Calculated properties

mBEEF gives In₃AlAs₂Sb₂ (space group P4̄m2) a volume of 29.9 Å³/atom. vdW-DF-cx predicts that Fe₂Pd₃Ni₃ (space group Pmmm) has a density of states within about 0.2 eV of the Fermi level of 0.841 states/eV per atom, a spin polarisation near the Fermi level of -62.75 % and a largest spin moment on one atom of 3.054 μB. OFR2 predicts that HfZr₂S₃Te₃ (space group Cm) has a calculated band gap of 0.00 eV. rVV10 gives Nb₅Te₂ (space group I4/mmm) a density of states within about 0.2 eV of the Fermi level of 0.951 states/eV per atom, a shear modulus (Hill average) of 23.44 GPa, a Young's modulus (Hill average) of 63.37 GPa, an elastic constant C11 of 164.2 GPa, an elastic constant C12 of 72.77 GPa and an elastic constant C13 of 38.95 GPa. r2SCAN+D4 gives C₅H₁₂N₂S (space group P2₁/c) (2 GPa) a volume of 7.8 Å³/atom. As measured, C5H12N2S (P21/c) at ambient pressure has a volume of 9.82 Å³/atom (293 K, diffraction). DFT (PBEsol) gives Ag2ZnAsSeS3 (space group Cm) (Cm order with 50% unlike pairs) a density of states within about 0.4 eV of the Fermi level of 0.292 states/eV per atom and an energy relative to the P1 order of -9.575 meV/atom. MACE-MPA-0+D3(BJ) (machine-learned potential) predicts that Ag₂SrCaMg₂Si₂N₆ (space group C2) has a shear modulus (Hill average) of 68.30 GPa, a Young's modulus (Hill average) of 172.5 GPa, a Poisson's ratio (Hill average) of 0.263, a longitudinal speed of sound in a polycrystal of 6.521 km/s, a transverse speed of sound in a polycrystal of 3.697 km/s and an elastic Debye temperature of 525.5 K. r2SCAN+SOC predicts that Ti₃PtAu₂ (space group P4/mmm) has a net magnetic moment of 0.47 μB/atom. DFT (r2SCAN) gives NaCrS₂ (space group P3̄m1) a net magnetic moment of 0.75 μB/atom. DFT (PBEsol) predicts that Ag₃TlGa₂Se₆ (space group C2/m) has a density of states within about 0.4 eV of the Fermi level of 0.412 states/eV per atom. N12 predicts that Ta2Ge3 (space group C2/m) has a calculated band gap of 0.00 eV. hybrid DFT (HSE06) predicts that Mg2C3 (space group C2/m) has a calculated band gap of 2.36 eV. DFT (r2SCAN) gives Ni2In-type SrF2 (space group P63/mmc) a volume of 14.0 Å³/atom. Experimentally, SrF2 (Fm-3m) has a volume of 16.26 Å³/atom (diffraction). rVV10 gives C₄H₈N₂O₂Se (space group P1̄) ((010) biaxial strain, ε = -0.5%) a volume of 9.6 Å³/atom. vdW-DF-cx gives Sn₅HgSe₆ (space group C2/m) (remark: doubtful: it includes the strain energy of another functional's geometry) a formation energy of -0.46 eV/atom. PET-OMat-S (machine-learned potential) predicts that NbW₅Mo₂ (space group P4₂/mmc) has a bulk modulus of 268 GPa.